LaZnGe in P4/nmm by r²SCAN -> ρ × λ parallel to the c axis 36.18 10⁻¹⁶ Ω m²
Mo<sub>2</sub>NiGa in F-43m by PET-OMat-S (machine-learned potential) -> ΔE<sub>f</sub> 0.10 eV per atom
NbTi<sub>5</sub>C<sub>6</sub> in P-3m1 by PET-MAD-S 1.6 (machine-learned potential) -> frequency of the lowest Γ-point optical mode (negative values denote imaginary frequencies) 107.2 cm-1
RbLiH<sub>2</sub>Cl<sub>4</sub> in I422 by r²SCAN -> mass density 2.170 g/cm^3, average nearest-neighbor distance 1.970 Å, unit-cell parameter a 6.864 Å, unit cell dimension c 7.673 Å, mean Li-site bond distance (CN = 8) 3.214 Å
SC16 GaAs in Pa-3 by Tersoff (force field) (remark: without LO-TO splitting) -> top zone-centre optical mode 390 cm-1; vs observed: GaAs (F-43m): highest zone-centre phonon 269 cm⁻¹ (far-infrared ellipsometry)
Sr<sub>4</sub>N<sub>2</sub>HBr in R-3m by r²SCAN -> calculated band gap 2.27 eV
LaHgPO in P4/nmm by HSE -> calculated minimum direct energy gap 1.009 eV, harmonic average of the effective mass of holes over crystal directions 0.359 m0, G<sub>H</sub> 31.62 GPa, aggregate Young's modulus Y (VRH) 82.80 GPa, C<sub>11</sub> 164.1 GPa, C<sub>12</sub> 44.61 GPa
TiCoAl in I4mm, -0.5% [001] uniaxial strain by r2SCAN+rVV10 -> volume 13.3 Å^3/atom
Al<sub>3</sub>P<sub>2</sub>As in Imm2 by GFN1-xTB (tight binding) (remark: without LO-TO splitting) -> top zone-centre optical mode 402 cm-1
nickel disilicide (NiSi<sub>2</sub>) in Fm-3m, +1.5% isotropic strain within the (110) plane by HISS (remark: without LO-TO splitting) -> top zone-centre optical mode 352 cm-1
Ga<sub>5</sub>N<sub>4</sub>Sb in I-4m2 by GGA-PBEsol -> ΔE<sub>f</sub> -0.30 eV per atom
Al<sub>5</sub>N<sub>2</sub>P<sub>3</sub> in R3m by BEEF-vdW (remark: without LO-TO splitting) -> top zone-centre optical mode 705 cm-1
Sc2O2S in P-3m1 by HSE -> calculated band gap 3.25 eV
Cr3Si-type Nb<sub>3</sub>Pt by GGA-PBEsol -> ΔE<sub>f</sub> -0.43 eV per atom
NbTi<sub>2</sub>SiC<sub>4</sub> in P3m1 by r²SCAN -> mass density 4.322 g/cm^3, average nearest-neighbor distance 1.983 Å, unit-cell parameter a 3.284 Å, unit cell dimension c 10.89 Å, mean Nb-site bond distance (CN = 4) 2.063 Å
SnHgS<sub>2</sub> in P-3m1 by PET-OMAD-S (machine-learned potential) -> ΔE<sub>f</sub> -0.28 eV per atom
Sr<sub>2</sub>PtZn in Amm2 by r2SCAN+SOC -> volume 28.5 Å^3/atom
3R-tungsten disulphide in R3m, +1% [11-20] uniaxial strain, lateral dimensions fixed by r2SCAN0 -> calculated band gap 2.24 eV; vs observed: unstrained WS2 (3R, R3m): optical gap 2.07 eV
CaLaCuGa in F-43m by rSCAN (remark: doubtful: it includes the strain energy of another functional's geometry) -> ΔE<sub>f</sub> -0.35 eV per atom
Pb<sub>2</sub>SnGeP<sub>4</sub> in I-4 by mBEEF (remark: doubtful: it relaxed to a cell whose proportions differ from the given one's by over 8%) -> volume 26.7 Å^3/atom
FrK<sub>4</sub>Br<sub>5</sub> in Immm, +1.2% [010] uniaxial strain by r²SCAN -> distance from Fr to its farthest first-shell neighbor 3.633 Å, mean ε<sub>trans</sub> -0.142 %
Cs<sub>2</sub>Sr<sub>2</sub>SbAs in P4mm by GGA-PBEsol -> bulk modulus B 17 GPa
CaGaH<sub>5</sub> in F-43m by GGA-PBEsol -> calculated minimum direct energy gap 2.712 eV
Cu<sub>2</sub>ZnSiS<sub>2</sub>Se<sub>2</sub> in C2 by DD-RSH-CAM -> calculated band gap 2.57 eV